CrMoC2 (R-3m) / PBE / net magnetic moment 0.40 μB per atom
K3GaSe3 (P2_1/c, monoclinic) / PBE / lattice constant a 8.191 Å / lattice constant b 13.38 Å / lattice constant c 10.55 Å / density 3.080 g/cm³ / mean distance to the nearest neighbour 2.814 Å / β of the conventional cell 127.7 °
GaAlNAs (P3m1), on the lattice of GaAlNP / PBEsol (remark: doubtful: differences from other cells or methods may come from unequal k-meshes, smearings or other settings) / lowest optical phonon at the zone centre (negative if imaginary) 74.51 cm⁻¹
BaNi2As2 (C2/m, monoclinic), +1.6% biaxial strain in the (001) plane / r²SCAN / density of states within about 0.2 eV of the Fermi level 0.666 states/eV per atom
RuCoSi2Sb2 (R3m, rhombohedral) / PBEsol / theoretical band gap 0.00 eV
HfTa2NbN4 (Cmmm, orthorhombic), at 1.5 GPa / PBE / density of states within about 0.2 eV of the Fermi level 0.383 states/eV per atom
Sb2Se3, sheet, -1% biaxial strain in its plane / MS2 / electron affinity 4.35 eV
LuAuSn (P63mc), at 4.5 GPa / PBEsol / change in volume -4.435 %
HfVAlC (P-6m2, hexagonal), P3m1 order with 0% unlike pairs / MACE-MPA-0 (machine-learned potential) / volume 14.3 Å³ per atom
Ag2CdSiSe4 (Fmm2, orthorhombic) / HSE06@PBE / theoretical band gap 1.34 eV
Pt3NiGeSi3 (Pm, monoclinic) / MACE-MPA-0 (machine-learned potential) / bulk modulus 165 GPa
Si3C5, 2D sheet / HSE06 / theoretical smallest direct gap 2.162 eV
Fe2Co3Ag3 (P4mm, tetragonal) / r2SCAN+rVV10 (remark: doubtful) / spin polarisation near the Fermi level -67.02 %
ordered In0.5Ga0.5ClBr (C2/m, monoclinic), -2% biaxial strain in the (100) plane / LDA / energy relative to the unstrained cell 4.059 meV/atom / mean in-plane stress, positive in tension -1.355 GPa
HfSi2O6 (C222) / PBEsol / formation energy -3.01 eV per atom
elpasolite K2LiFeF6 (Fm-3m) / PBE+U / net magnetic moment 0.00 μB per atom
Zr2WSnSe8, sheet / PBEsol / theoretical band gap 0.00 eV
ZrTiC2 (P4/mmm) / PW91 / formation energy -0.84 eV per atom
W2S3Se (Cm) / PBE+D3(BJ) / volume 18.0 Å³ per atom
Ga2In3P3As2 (Imm2) / GFN1-xTB (tight binding) (remark: without LO-TO splitting) / highest zone-center phonon frequency 354 cm⁻¹
Ir3Ge7 (Im-3m) / r²SCAN / volume 16.5 Å³ per atom
ordered Hf0.5Zr0.5O2 (Cmmm, orthorhombic), +3% uniaxial strain along [100] / WC / theoretical smallest direct gap 3.476 eV
InAl2Sb2As (Imm2, orthorhombic) / HSE06@PBE / theoretical band gap 1.40 eV
zinc-blende gallium nitride (F-43m, cubic), +1.5% biaxial strain in the (001) plane, other dimensions held / GFN1-xTB (tight binding) / energy relative to the unstrained cell 3.869 meV/atom / mean in-plane stress, positive in tension 3.090 GPa
Pd3Ag3Sn2 (Pmm2, orthorhombic), +4.5% shear strain between [010] and [100] / PBEsol / density of states within about 0.2 eV of the Fermi level 0.417 states/eV per atom
Cs2MnNiI6 (P-3m1, trigonal), -3.6% uniaxial strain along [1-100] / B3LYP / theoretical band gap 2.50 eV
TiVO4 (C2/c, monoclinic) / SevenNet-0 (machine-learned potential) / bulk modulus 180 GPa
rubidium tetrachlorocuprate (Cmce, orthorhombic), +1% biaxial strain in the (001) plane / SevenNet-0 (machine-learned potential) / volume 30.1 Å³ per atom [experiment: unstrained Rb2CuCl4 (Cmce): volume = 28.70 Å³/atom (diffraction)]
zinc indium selenide (I-4, tetragonal) / r²SCAN / mean electron effective mass 0.15 electron masses
CaCdF4 (R-3m), +0.75% biaxial strain in the (10-10) plane / PBE / lattice constant c 19.27 Å / density 4.517 g/cm³ / mean distance to the nearest neighbour 2.368 Å / shortest distance from F to its first shell of neighbours 2.366 Å / longest distance from F to its first shell of neighbours 2.405 Å / strain normal to the (10-10) plane -0.810 %
wurtzite beryllium sulfide (P6_3mc, hexagonal) / LDA / hole mass (harmonic mean over directions) 0.570 m_e
PbSiO3 (R32) / PBE / hole mass (harmonic mean over directions) 0.517 m_e